Task: estimate the hybrid DFT (HSE06) result for Ca1 Na1 Sb1 (space group P$\bar{6}$2m).
Answer: calculated direct band gap 1.49 eV

Q: What does r2SCAN+rVV10 give for Ir1 Rh1 S3 (space group P2$_1$/c)?
A: The E$_{form}$ is -0.59 eV per atom.

Task: estimate the r2SCAN+rVV10 result for Au1 P5 Sb4 (space group P$\bar{1}$).
Answer: E$_{form}$ 0.04 eV per atom

Task: estimate the r2SCAN+rVV10 result for Cr1 O7 Pt2 (space group Pm).
Answer: ρ 8.48 g/cc, ΔE vs. competing phases 56 meV per atom, cohesive energy E$_c$ 4.62 eV per atom and density of states at the Fermi level 0.13 per eV per atom

Q: What does r2SCAN+U give for Cr2 O5 V1 (space group P2/c)?
A: The ρ is 4.88 g/cc and the ΔE vs. competing phases is 16 meV per atom.

Experimentally, BaSi2 (orthorhombic BaSi2 type, Pnma) has a density of 3.54 g/cm³.
Q: What does LAK give for barium disilicide (space group P2$_1$/m)?
A: The ρ is 3.27 g/cc and the ΔE vs. competing phases is 74 meV per atom.

Q: What does DFT (r2SCAN) give for Sm2Nb2O7 (space group R3m)?
A: The E$_{form}$ is -3.28 eV per atom.

Q: What does r2SCAN+rVV10 give for BiSnF5 (space group P21/c)?
A: The mean atomic volume is 14.9 Å³/atom.

Experimentally, PbF2 (PbCl2 type, Pnma) has a cohesive energy of 244.2 kcal/mol.
Q: What does AFQMC on cohesion (with the RPA's size correction) give for cubic lead fluoride?
A: The atomisation energy per atom calculated with AFQMC is 4.18 eV per atom and the relative correlation contribution to the cohesive energy is 40 %.

Task: estimate the r2SCAN+rVV10 result for CrSeAt (space group Pmmn).
Answer: bulk modulus B$_0$ 29 GPa

Q: What does DFT (r2SCAN) give for Ba1 Na1 P1(10$\bar{1}$1) surface (space group P6$_3$/mmc) (remark: perhaps lowered by a distortion)?
A: The surface energy is 0.48 J/m^2.

Q: What does PBEsol+DMFT at 600 K with a fixed double counting, paramagnetic give for Ge1 Mn4 Sn1 Ti2 (space group P4/mmm) (double counting: fixed, bands: pbesol, kelvin: 600)?
A: The gap in the paramagnetic DMFT spectral function is 0.0 eV, the DMFT mass renormalization is 2.15, the Sommerfeld parameter γ per f.u. in dynamical mean-field theory (DMFT) is 53.4 mJ/(mol K²), the maximum single-axis long-lived local moment of the paramagnetic phase from DMFT is 0.99 μ_B and the maximum DMFT instantaneous local moment √⟨m_z²⟩ is 2.16 μ_B.

As measured, HfO2 (P21/c) has a volume of 11.53 Å³/atom (diffraction).
Q: What does r2SCAN+rVV10 give for hafnium oxide (space group Pbcn)?
A: The mean atomic volume is 12.1 Å³/atom.

Task: estimate the r2SCAN+rVV10 result for Cd4 Na3 S8 V1 (space group P$\bar{4}$).
Answer: E$_{form}$ -0.92 eV per atom

Task: estimate the DFT (r2SCAN) result for Gd2 Nb1 O5 (space group P2$_1$/c).
Answer: ρ 7.30 g/cc, ΔE vs. competing phases 87 meV per atom and cohesive energy E$_c$ 6.95 eV per atom

Q: What does r2SCAN+rVV10 give for P3 Ru2 Ti1 (space group Pnma) (nonmagnetic calculation)?
A: The mean atomic volume is 14.3 Å³/atom.